Computed values

| Compound | Space group | Case | Theory | Mean atomic volume [Å³ per atom] | experiment |
|---|---|---|---|---|---|
| fluorite-type mercuric fluoride | - | P = 2.5 GPa | PET-MAD-S 1.6+D3(BJ) (machine-learned potential) | 13.8 | HgF2 (Fm-3m) at ambient pressure: volume = 14.17 Å³/atom (diffraction) |
| Nb6As5P | C2 | +3% biaxial strain in the (001) plane | PET-OMAD-S (machine-learned potential) | 17.7 | - |
| MgInGaSnN4 | Pm | - | DFT-PBEsol | 13.6 | - |
| TaRuN2 | P-3m1 | - | DFT-PBE | 10.4 | - |
| RuCo2NiSi8 | Cmmm | at 7.5 GPa | DFT-PBEsol | 12.7 | - |
| CsCl-type CsBr | Pm-3m | - | PET-OMat-S+D3(BJ) (machine-learned potential) | 40.0 | - |
| La2LuO6Y | P2_1/c | - | DFT-PBE | 15.1 | - |
| Ca3GeS | Pnma | - | DFT-PBEsol | 26.9 | - |
| F4MnNi | Cmmm | +1% (001) biaxial strain | DFT-PBEsol | 11.9 | - |
| Ag2TeO3 | C2/m | - | DFT-PBEsol | 18.3 | Ag2TeO3 (P21/c): volume = 15.13 Å³/atom (diffraction) |
| As5In4NSbSc | P3m1 | - | DFT-r2SCAN | 27.2 | - |
| LaCrGe3 | P63/mmc | +3% uniaxial strain along [11-20] | DFT-PBE | 19.6 | unstrained LaCrGe3 (P63/mmc): volume = 19.20 Å³/atom (295 K, diffraction) |